{"compound": "CoPd3", "space_group": "Pm-3m", "method": "GGA-PBE", "remark": "doubtful: it includes the strain energy of another functional's geometry", "mixing energy relative to Pd and Co in the Fm-3m structure [meV per atom]": 46.53}
{"compound": "AlVTe4", "space_group": "P2/m, #10", "method": "LDA", "remark": "doubtful: it includes the strain energy of another functional's geometry", "E_f [eV atom⁻¹]": -0.2}
{"compound": "hexagonal CsNiF3", "space_group": "P6_3/mmc, #194", "experiment": "ordered moment = 2.26 μB (for Ni, neutron diffraction)", "method": "revPBE", "highest spin magnetic moment among all atomic sites [μ_B]": 1.641}
{"compound": "Pb2ScTaO6", "space_group": "Amm2, #38", "system": "neutral tantalum-on-lead antisite defect (Ta_Pb), simulation box of 30 atoms", "method": "GGA-PBE", "average outward movement of the atoms coordinating the defect site [angstrom]": -0.197, "largest displacement magnitude among host-lattice atoms [angstrom]": 0.769}